Measurements on unstrained K2SnCl6 (Fm-3m) find a volume of 27.64 Å³/atom (diffraction). At the PET-OMat-S (machine-learned potential) level, cubic K2SnCl6 [Fm-3m] (+2% uniaxial strain along [111]) shows a volume of 30.3 Å³ per atom.
At the DFT (PBEsol) level, Cd5BeS3Se3 [P3m1] shows a formation energy of -0.60 eV per atom.
At the TPSS level, PbIn2ZrO6 [R32] shows a formation energy of -1.83 eV per atom.
According to PET-OMat-S (machine-learned potential), CdCu3O4 [Cm] has a lowest optical phonon at the zone centre (negative if imaginary) of 45.50 cm⁻¹.
At the PET-MAD-S 1.6 (machine-learned potential) level, Ta4Nb3C7 [R-3m] shows a bulk modulus of 234 GPa.
According to PW91, TaNbAsP [Imm2] (remark: doubtful: the k-mesh, or the interpolation on it, may be too coarse) has a density of states within about 0.2 eV of the Fermi level of 0.151 states/eV per atom and a mean Fermi velocity of 3.363 10⁵ m/s.
At the PW91 level, Na2TaNbO6 [R-3] (remark: doubtful: it includes the strain energy of another functional's geometry) shows a formation energy of -2.68 eV per atom.
At the DFT (PBE) level, ordered Li3P0.5As0.5 [P-6m2] shows a formation energy of -0.72 eV per atom.